Crystal  Space group  lab value  Method  Remark  Result
Ca-Y-Co compound CaYCo$_{10}$  P6/mmm  -  r2SCAN  -  ΔE$_{f}$ 0.00 eV atom⁻¹
Hg3Te2Br2  I213  band gap = 2.7 eV (cubic)  HSE06  -  computed electronic band gap 2.72 eV
lithium dysprosium selenide LiDySe$_{2}$  R$\bar{3}$m  -  r2SCAN+rVV10  4f moments left out  net spin moment 0.00 Bohr magnetons per atom
U-Tc-Sn compound UTc$_{2}$Sn  P6$_{3}$/mmc  -  PBE  -  volume per atom 20.2 Å³/atom
GaPO4  Pc  GaPO4 (trigonal, P3121): density = 3.567 g/cm³  PBE  -  calculated density 2.96 g cm⁻³; energy relative to the most stable decomposition products -87 meV atom⁻¹; cohesive energy E$_{c}$ 5.20 eV atom⁻¹
K$_{2}$Mg$_{3}$SiP$_{4}$  C222  -  GW (G0W0@HSE06)  -  computed electronic band gap 2.61 eV
HeSiO$_{2}$  P$\bar{4}$m2  -  PBE0  -  computed E$_{g}$ (direct) 8.69 eV; calculated density 1.68 g cm⁻³; energy relative to the most stable decomposition products 202 meV atom⁻¹
Tl$_{3}$BO$_{3}$  P$\bar{6}$2m  Tl3BO3 (P63/m): volume = 20.09 Å³/atom (diffraction)  rev-vdW-DF2  -  volume per atom 25.6 Å³/atom
Sr$_{3}$FeO$_{4}$Cl  P4/nmm  -  r2SCAN  -  calculated density 4.73 g cm⁻³; energy relative to the most stable decomposition products 21 meV atom⁻¹; cohesive energy E$_{c}$ 5.21 eV atom⁻¹
Y-Cu compound YCu  Pm$\bar{3}$m  formation enthalpy = -39 kJ/mol  r2SCAN  -  ΔE$_{f}$ -0.22 eV atom⁻¹
double perovskite Ca$_{2}$NiWO$_{6}$  -  -  r2SCAN  -  calculated density 6.09 g cm⁻³; energy relative to the most stable decomposition products -8 meV atom⁻¹; cohesive energy E$_{c}$ 6.02 eV atom⁻¹
Rb$_{4}$BiSbCl$_{12}$  R$\bar{3}$m  -  r2SCAN+rVV10  -  ΔE$_{f}$ -1.67 eV atom⁻¹
MgZnSi2P4  P2221  -  r2SCAN  -  volume per atom 19.9 Å³/atom
Li3BO3  R3c  Li3BO3 (P21/c): volume = 8.74 Å³/atom (diffraction)  r2SCAN  -  volume per atom 8.2 Å³/atom
MgAsBr$_{2}$  P$\bar{3}$m1  -  HSE06  -  computed electronic band gap 1.82 eV
CaPb2UO6  P21/c  -  r2SCAN+rVV10  -  volume per atom 15.3 Å³/atom
niobium bromide NbBr$_{5}$  C2/m  NbBr5 (P-1): volume = 30.28 Å³/atom (215 K, diffraction)  r2SCAN+D4  -  volume per atom 31.8 Å³/atom
potassium palladium hydride K$_{3}$PdH$_{5}$  P4/mbm  -  PBE  -  net spin moment 0.00 Bohr magnetons per atom
GeF$_{2}$  P2$_{1}$2$_{1}$2$_{1}$  -  HSE06  -  computed electronic band gap 5.21 eV
Y-Mn-Rh compound YMnRh$_{2}$  Fm$\bar{3}$m  -  r2SCAN  -  calculated density 8.58 g cm⁻³; energy relative to the most stable decomposition products 28 meV atom⁻¹; cohesive energy E$_{c}$ 5.18 eV atom⁻¹; D(E$_{F}$) 0.45 per eV per atom
ThMnAsN  P4/nmm  -  r2SCAN  -  G 47.1 GPa; Young modulus 118 GPa
HgCs2GeO4  C2  -  r2SCAN+rVV10  -  G 16 GPa; Young modulus 43 GPa
magnesium vanadium nickel antimonide Mg$_{2}$VNi$_{3}$Sb$_{3}$  P3m1  -  PBE  -  maximum local moment m$_{max}$ 1.18 Bohr magnetons; μ$_{0M}$ 0.00 T; magnitude of the spin polarization at the Fermi level 0.0 %; E(lowest non-FM order) − E(FM) -22 meV per magnetic atom
CsAsO$_{3}$  Pbcm  -  r2SCAN+rVV10  -  B$_{0}$ 31 GPa